{"formula": "As2 Ni1", "sg": "C2/c", "xc": "r2SCAN meta-GGA", "atomic volume [Å^3/atom]": 17.7, "observed": "As2 Ni1 (Pnnm): volume = 16.29 Å³/atom (diffraction)"}
{"formula": "Co2Ni3Zn5", "sg": "P4/mmm", "xc": "r2SCAN meta-GGA", "atomic volume [Å^3/atom]": 11.8}
{"formula": "Cu1 Ni1 O8 Te2", "sg": "P2₁/c", "xc": "HSE06 hybrid DFT", "atomic volume [Å^3/atom]": 11.2}
{"formula": "Ga3 Sc5", "sg": "Pbam", "xc": "r2SCAN meta-GGA", "atomic volume [Å^3/atom]": 20.4}